Q: What does MACE-MPA-0 (machine-learned potential) give for CaCu4Tl (F-43m, #216)?
A: The lowest zone-centre optic mode frequency (negative when imaginary) is 74.93 cm⁻¹.

Task: estimate the BEEF-vdW result for RuPt3 (Pm-3m, #221).
Answer: average volume per atom 15.4 Å^3/atom

Q: What does DFT (PBEsol) give for B2Al3N3P2 (R3m, #160)?
A: The electronic density of states near the Fermi level (within about 0.2 eV) is 0.141 states/eV per atom, the shear modulus (VRH average) is 52.46 GPa, the Hill-averaged Young's modulus is 141.4 GPa, the elastic stiffness constant C11 is 179.7 GPa, the elastic stiffness constant C12 is 121.9 GPa and the elastic stiffness constant C13 is 113.2 GPa.

Q: What does r2SCAN meta-GGA give for Sc6In4AlGa (I4/mmm, #139)?
A: The theoretical energy band gap is 0.00 eV.

Task: estimate the DFT (PBEsol) result for Ga3In2S2 (R-3m, #166).
Answer: theoretical energy band gap 0.00 eV

Task: estimate the DFT (PBEsol) result for NbZrW (Imma, #74) (constrained to the NbVW lattice).
Answer: electronic density of states near the Fermi level (within about 0.2 eV) 0.764 states/eV per atom, unscreened plasma energy averaged over polarisation directions 4.838 eV and direction-averaged ρλ 10.27 10⁻¹⁶ Ω m²

Task: estimate the GW (G0W0 from r2SCAN) result for BeCu2SnSe3S (P1).
Answer: theoretical energy band gap 0.96 eV

Q: What does r2SCAN meta-GGA give for Ba2Ag2SeTeCl2 (P4mm, #99)?
A: The harmonic mean of the directional hole effective masses is 0.635 mₑ.

When BaAg2As2 (I4/mmm) is measured, the volume is 23.02 Å³/atom (295 K, diffraction).
Task: estimate the r2SCAN-L result for BaAg2As2 (I4/mmm, #139).
Answer: average volume per atom 23.8 Å^3/atom

Task: estimate the SOGGA11 result for NbPt2 (Immm) (-0.8% biaxial strain in the (001) plane).
Answer: lowest zone-centre optic mode frequency (negative when imaginary) 105.7 cm⁻¹

Q: What does PET-OMAD-S (machine-learned potential) give for HfRu2TiO8 (Cmmm)?
A: The shear modulus (VRH average) is 95.32 GPa, the Hill-averaged Young's modulus is 251.6 GPa, the VRH Poisson's ratio is 0.320, the longitudinal wave speed cL in a polycrystal is 7.152 km/s, the transverse sound velocity vt of the polycrystalline aggregate is 3.680 km/s and the elastic-constant Debye temperature TD is 552.7 K.

Task: estimate the r2SCAN+D3(BJ) result for Re4S5Se3 (Cm) (remark: doubtful: the cells may differ in a second way, such as a distortion that only some of them made, so their differences needn't come from the stated change).
Answer: electronic density of states near the Fermi level (within about 0.4 eV) 0.267 states/eV per atom

Task: estimate the PET-MAD-S 1.6 (machine-learned potential) result for CsRbCd2As2 (P4mm, #99).
Answer: elastic stiffness constant C44 10.51 GPa, VRH Poisson's ratio 0.236, longitudinal wave speed cL in a polycrystal 2.703 km/s, transverse sound velocity vt of the polycrystalline aggregate 1.589 km/s and elastic-constant Debye temperature TD 167.0 K

Q: What does DFT-LDA give for SiGe9 (I-4m2, #119) (+0.8% [110] uniaxial strain)?
A: The lowest zone-centre optic mode frequency (negative when imaginary) is 65.03 cm⁻¹.

Task: estimate the DFT (PBEsol) result for CdZn4S2Se3 (R3m, #160) (remark: doubtful).
Answer: average electronic part of the relative permittivity 6.991 and isotropically averaged refractive index n(λ → ∞) 2.644

Q: What does WC give for TaMo5 (Cmmm, #65) (pressurized to 10 GPa)?
A: The electronic density of states near the Fermi level (within about 0.2 eV) is 0.500 states/eV per atom.